DFT results

## chalcopyrite CuTlSe2
PBE+D3(BJ) results
volume: 26.0 Å³/atom
measured: volume 24.81 Å³/atom (diffraction)